DFT results

Mo₄S₆SeTe (Pm), under an applied pressure of 4 GPa
functional: PBE+D3(BJ)
atomic volume: 17.3 Å³/atom

VWO₅ (Pmn2₁), under an applied pressure of 6 GPa
functional: DFT (PBEsol)
atomic volume: 12.2 Å³/atom

GeSi7 (P-4m2)
functional: DFT (r2SCAN)
atomic volume: 20.4 Å³/atom

cubic SrZrO₃ (Pm-3m)
functional: DFT (PBE)
atomic volume: 14.7 Å³/atom
expt.: SrZrO3 (Pnma): volume 13.79 Å³/atom (diffraction)

CrMoN₃F₃ (Cm)
functional: DFT (PBEsol)
atomic volume: 14.2 Å³/atom

Mg3ZnCd2S3Se3 (Cm), +1.5% uniaxial strain along [010]
functional: DFT (PBE)
atomic volume: 25.3 Å³/atom

Ag₃CuCo₂Sn₂ (Amm2)
functional: DFT (PBEsol)
atomic volume: 15.6 Å³/atom

MnP-type NiSi
functional: GFN1-xTB (tight binding)
remark: doubtful: it relaxed to a cell whose proportions differ from the given one's by over 8%
atomic volume: 13.9 Å³/atom
expt.: volume 12.15 Å³/atom (diffraction)

Na (Im-3m)
functional: PBE+D3(BJ)
atomic volume: 34.8 Å³/atom
expt.: volume 37.71 Å³/atom (5 K, diffraction)

SnGe₅Si₂ (R3m), biaxial ε_∥ = +0.75%, (0001) plane
functional: DFT (LDA)
atomic volume: 22.8 Å³/atom

InGaPAs (R3m), biaxial ε_∥ = -2.4%, (0001) plane
functional: PET-MAD-S 1.6 (machine-learned potential)
atomic volume: 23.4 Å³/atom

A15 V₃Si, biaxial ε_∥ = +1%, (111) plane
functional: DFT (PBEsol)
atomic volume: 12.7 Å³/atom
expt.: unstrained V3Si (Pm-3n): volume 13.24 Å³/atom (diffraction)

ZrTi₃O₈ (Immm)
functional: revTPSS
atomic volume: 11.2 Å³/atom

RbAuSe (Cmcm), +1.6% biaxial strain in the (100) plane
functional: PW91
atomic volume: 34.6 Å³/atom
expt.: unstrained RbAuSe (Cmcm): volume 31.76 Å³/atom (diffraction)

WMo (Cmmm)
functional: EAM (force field)
atomic volume: 15.8 Å³/atom

SiSn (P3m1)
functional: SevenNet-l3i5 (machine-learned potential)
atomic volume: 27.6 Å³/atom

GaAlO3 (R32), R32 order with 75% unlike pairs
functional: DFT (PBEsol)
atomic volume: 9.1 Å³/atom

CoPtNi₆ (Fm-3m)
functional: DFT (PBEsol)
atomic volume: 11.1 Å³/atom

FeRu (Pm-3m)
functional: PW91
atomic volume: 12.9 Å³/atom

GeSi₃O₈ (Cmmm), biaxial ε_∥ = +1.6%, (001) plane
functional: rigid-ion Morse (force field)
atomic volume: 8.8 Å³/atom

gamma-GeTe
functional: rev-vdW-DF2
atomic volume: 27.0 Å³/atom
expt.: GeTe (Fm-3m): volume 27.16 Å³/atom (diffraction)

CuGaSSe (Cc), biaxial ε_∥ = +1.2%, (100) plane
functional: PET-MAD-S 1.6 (machine-learned potential)
atomic volume: 20.5 Å³/atom

alpha-LiGaO2 (R-3m), -0.5% uniaxial strain along [0001]
functional: PW91
atomic volume: 9.3 Å³/atom
expt.: unstrained LiGaO2 (Pna21): volume 10.75 Å³/atom (diffraction)

SrMg₃ (P6₃/mmc), biaxial ε_∥ = +2.25%, (0001) plane
functional: MACE-MPA-0 (machine-learned potential)
atomic volume: 30.9 Å³/atom

PdCuAuIn (F-43m), at 5 GPa
functional: DFT (PBEsol)
atomic volume: 15.4 Å³/atom

InLi₃O₂ (Cmce)
functional: SevenNet-0 (machine-learned potential)
remark: doubtful: it relaxed to a cell whose proportions differ from the given one's by over 8%
atomic volume: 13.6 Å³/atom

NaY2Zn8In (Pmm2)
functional: DFT (PBE)
atomic volume: 19.5 Å³/atom

Bi2FeAlO6 (R3), +2% uniaxial strain along [0001]
functional: DFT (PBE)
atomic volume: 12.5 Å³/atom

cubic BP, -1.5% uniaxial strain parallel to [111]
functional: DFT (r2SCAN)
atomic volume: 11.5 Å³/atom
expt.: unstrained BP (F-43m): volume 11.68 Å³/atom (diffraction)

Pt₂NiCuAl₅ (P3m1)
functional: DFT (PBE)
atomic volume: 16.7 Å³/atom

anti-CdCl2-type Cs₂O, biaxial ε_∥ = +2.4%, (0001) plane
functional: r²SCAN+D3(BJ)
atomic volume: 33.3 Å³/atom
expt.: unstrained Cs2O (R-3m): volume 33.10 Å³/atom (diffraction)

Hf₄SnGeSi₂O₁₆ (P-4m2), -0.8% uniaxial strain parallel to [001]
functional: DFT (PBEsol)
atomic volume: 11.4 Å³/atom